{"compound": "WSSe", "system": "atomically thin sheet", "method": "DFT-r2SCAN", "calculated largest energy gap near the Fermi level [eV]": 1.795, "calculated energy of the lowest unoccupied state relative to the highest occupied state [eV]": 1.795}
{"compound": "AlB3P4", "space_group": "P-43m, No. 215", "method": "DFT-HSE06", "calculated largest energy gap near the Fermi level [eV]": 1.625, "calculated energy of the lowest unoccupied state relative to the highest occupied state [eV]": 1.625}
{"compound": "SnGeO4", "space_group": "Cmmm", "method": "HSE06@PBE", "calculated largest energy gap near the Fermi level [eV]": 2.765, "calculated energy of the lowest unoccupied state relative to the highest occupied state [eV]": 2.765}
{"compound": "rutile-type ZrO2", "space_group": "P42/mnm", "system": "neutral O vacancy, 24-atom cell", "experimental value": "undoped ZrO2 (phase not stated): band gap = 5.8 eV", "method": "HSE06@PBE", "calculated largest energy gap near the Fermi level [eV]": 3.654, "calculated energy of the lowest unoccupied state relative to the highest occupied state [eV]": 1.584}
{"compound": "MgO", "space_group": "Fm-3m", "system": "Zn substituting for Mg, 1 in 27", "experimental value": "undoped MgO (NaCl type, Fm-3m): band gap = 8.0 eV", "method": "DFT-r2SCAN", "calculated largest energy gap near the Fermi level [eV]": 5.317, "calculated energy of the lowest unoccupied state relative to the highest occupied state [eV]": 5.317}
{"compound": "zinc-blende CdTe", "space_group": "F-43m", "system": "Hg substituting for Cd, 1 in 16", "experimental value": "undoped CdTe (F-43m): band gap = 1.45 eV (298 K)", "method": "DFT-PBEsol", "calculated largest energy gap near the Fermi level [eV]": 0.536, "calculated energy of the lowest unoccupied state relative to the highest occupied state [eV]": 0.536}
{"compound": "alpha-Ge3N4", "system": "neutral N-site vacancy (VN) (site 2 of 4), 28-atom supercell", "method": "PBE+D3(BJ)", "remark": "doubtful: the moment doesn't fit the electron count, so bands are partly filled on this k-mesh", "calculated largest energy gap near the Fermi level [eV]": 1.269, "calculated energy of the lowest unoccupied state relative to the highest occupied state [eV]": 0.000}
{"compound": "willemite-II Si3N4", "system": "N-site O (ON), x_O = 12.5%", "experimental value": "undoped Si3N4 (amorphous): band gap = 5.0 eV (298 K)", "method": "DFT (LDA)", "calculated largest energy gap near the Fermi level [eV]": 3.145, "calculated energy of the lowest unoccupied state relative to the highest occupied state [eV]": 0.000}
{"compound": "zinc-blende GaP", "experimental value": "band gap = 2.24 eV (p-type)", "method": "HSE06@PBE", "calculated largest energy gap near the Fermi level [eV]": 2.337, "calculated energy of the lowest unoccupied state relative to the highest occupied state [eV]": 2.337}
{"compound": "Sc5Al2N7", "space_group": "R-3m, No. 166", "system": "N-site O (ON) (site 3 of 4), x_O = 14.3%", "method": "DFT-r2SCAN", "calculated largest energy gap near the Fermi level [eV]": 0.965, "calculated energy of the lowest unoccupied state relative to the highest occupied state [eV]": 0.000}
{"compound": "Cd3ZnSe2Te2", "space_group": "P3m1, No. 156", "system": "Zn-site Cu (CuZn), 1 out of 4", "method": "DFT-PBE", "calculated largest energy gap near the Fermi level [eV]": 0.265, "calculated energy of the lowest unoccupied state relative to the highest occupied state [eV]": 0.000}
{"compound": "2H-Si", "system": "(0001) biaxial strain, ε_∥ = -1.5%", "experimental value": "unstrained Si (4H, P63/mmc): optical gap = 1.2 eV (single crystal)", "method": "DFT-HSE06", "calculated largest energy gap near the Fermi level [eV]": 0.988, "calculated energy of the lowest unoccupied state relative to the highest occupied state [eV]": 0.988}
{"compound": "SnSi11", "space_group": "Cm, No. 8", "system": "neutral Si-site vacancy (VSi) (site 11 of 11), 36-atom supercell", "method": "HSE06@PBE", "calculated largest energy gap near the Fermi level [eV]": 0.758, "calculated energy of the lowest unoccupied state relative to the highest occupied state [eV]": 0.758}
{"compound": "MgCd3Zn4O8", "space_group": "P3m1", "method": "HSE06@PBE", "calculated largest energy gap near the Fermi level [eV]": 1.950, "calculated energy of the lowest unoccupied state relative to the highest occupied state [eV]": 1.950}
{"compound": "MgPbSSe", "space_group": "R3m, No. 160", "method": "TASK", "calculated largest energy gap near the Fermi level [eV]": 1.713, "calculated energy of the lowest unoccupied state relative to the highest occupied state [eV]": 1.713}
{"compound": "K6Si2O7", "space_group": "P21/c, No. 14", "method": "r2SCAN0", "calculated largest energy gap near the Fermi level [eV]": 6.316, "calculated energy of the lowest unoccupied state relative to the highest occupied state [eV]": 6.316}
{"compound": "Ba2ZrSnO6", "space_group": "P4/mmm, No. 123", "system": "neutral interstitial Zr (Zr_i), 30-atom supercell", "experimental value": "undoped BaZr0.5Sn0.5O3 (alloy, Pm-3m): band gap = 4.2 eV (UV-vis diffuse reflectance at room temperature)", "method": "HSE06@PBE", "calculated largest energy gap near the Fermi level [eV]": 2.251, "calculated energy of the lowest unoccupied state relative to the highest occupied state [eV]": 1.036}
{"compound": "Mo2Se3Te", "space_group": "P3m1", "system": "under -3% of biaxial strain in the (0001) plane", "experimental value": "Mo2Se3Te (alloy, P63/mmc): optical gap = 1.42 eV (1 layer, photoluminescence peak)", "method": "vdW-DF-C09", "calculated largest energy gap near the Fermi level [eV]": 0.663, "calculated energy of the lowest unoccupied state relative to the highest occupied state [eV]": 0.663}
{"compound": "GeC", "system": "neutral Ge-site vacancy (VGe) in a sheet, 32-atom supercell", "method": "DFT-PBE", "calculated largest energy gap near the Fermi level [eV]": 0.710, "calculated energy of the lowest unoccupied state relative to the highest occupied state [eV]": 0.000}
{"compound": "InAlPSb", "space_group": "R3m, No. 160", "system": "neutral In-site vacancy (VIn), 28-atom supercell", "method": "DFT-PBE", "remark": "doubtful: the moment doesn't fit the electron count, so bands are partly filled on this k-mesh", "calculated largest energy gap near the Fermi level [eV]": 0.435, "calculated energy of the lowest unoccupied state relative to the highest occupied state [eV]": 0.000}
{"compound": "Bi2Se3", "system": "Se-site Sb (SbSe) (3-fold site) in a sheet, x_Sb = 16.7%", "method": "DFT-PBEsol", "remark": "doubtful: the k-mesh, or the interpolation on it, may be too coarse", "calculated largest energy gap near the Fermi level [eV]": 0.228}
{"compound": "Ga4Al2PAs5", "space_group": "P3m1, No. 156", "system": "Ga-site In (InGa) (site 4 of 4), 1 out of 12", "method": "DFT (LDA)", "calculated largest energy gap near the Fermi level [eV]": 0.614, "calculated energy of the lowest unoccupied state relative to the highest occupied state [eV]": 0.614}
{"compound": "Sc3Al2N5", "space_group": "C2/m, No. 12", "system": "Sc-site Y (YSc) (site 2 of 2), 1 out of 9", "method": "DFT-PBEsol", "calculated largest energy gap near the Fermi level [eV]": 0.473, "calculated energy of the lowest unoccupied state relative to the highest occupied state [eV]": 0.473}
{"compound": "zincite (ZnO)", "system": "O-site F (FO), 1 out of 18", "experimental value": "undoped ZnO (wurtzite, P63mc): band gap = 3.35 eV (300 K, direct)", "method": "DFT-r2SCAN", "calculated largest energy gap near the Fermi level [eV]": 1.145, "calculated energy of the lowest unoccupied state relative to the highest occupied state [eV]": 0.000}